Computed values

At the r2SCAN level, cubic Ag3SO4F in P-43m, no. 215 (biaxially strained by -3.6% in the (001) plane) shows an average volume per atom of 13.6 Å³ per atom. According to rev-vdW-DF2, orthorhombic LiGaSe2 in Pccm, no. 49 (Pccm-ordered, unlike-pair fraction 50%) has an average volume per atom of 23.5 Å³ per atom. Experimentally, LiGaSe2 (Pna21) has a volume of 22.98 Å³/atom (diffraction). According to r2SCAN, B5P2AsSb2 in Imm2 has an average volume per atom of 14.5 Å³ per atom. According to vdW-DF2, α-KrF2 (at a pressure of 4 GPa) has an average volume per atom of 16.5 Å³ per atom. At the GFN1-xTB (tight binding) level, rhombohedral Al5B2P2As5 in R3m, no. 160 (biaxially strained by +3% in the (0001) plane) shows an average volume per atom of 19.8 Å³ per atom. According to PBEsol, tetragonal Zr2TiMg3 in P4/mmm, no. 123 has an average volume per atom of 20.3 Å³ per atom. According to rev-vdW-DF2, hexagonal TiSe2 in P63/mmc, no. 194 has an average volume per atom of 22.0 Å³ per atom. In experiments on TiSe2 (P-3m1), the volume is 21.60 Å³/atom (diffraction). According to PBEsol, tetragonal Zr3Ru2Pt in P4/mmm, no. 123 has an average volume per atom of 17.3 Å³ per atom. At the r2SCAN+D3(BJ) level, Hf6ZrTiAs2 in P4/mmm shows an average volume per atom of 23.7 Å³ per atom. At the PET-MAD-S 1.6 (machine-learned potential) level, Cr4CP3 in C2 shows an average volume per atom of 11.2 Å³ per atom. According to rev-vdW-DF2, TaAlSi in P3112 has an average volume per atom of 15.6 Å³ per atom. At the LDA level, C18H15BrF3NO in P1 shows an average volume per atom of 9.5 Å³ per atom. In experiments on C18H15BrF3NO (P1), the volume is 10.73 Å³/atom (233 K, diffraction). According to r2SCAN, hexagonal CaInSn in P63/mmc, no. 194 (at a pressure of 0.5 GPa) has an average volume per atom of 26.6 Å³ per atom. At the SevenNet-0 (machine-learned potential) level, orthorhombic BaNi2Ga5 in Immm, no. 71 shows an average volume per atom of 18.7 Å³ per atom. At the r2SCAN level, Sr4Sc2C in I41/amd shows an average volume per atom of 36.7 Å³ per atom. According to PBEsol, MgSc2Fe in P4/mmm (-1% biaxial strain in the (001) plane) has an average volume per atom of 18.7 Å³ per atom.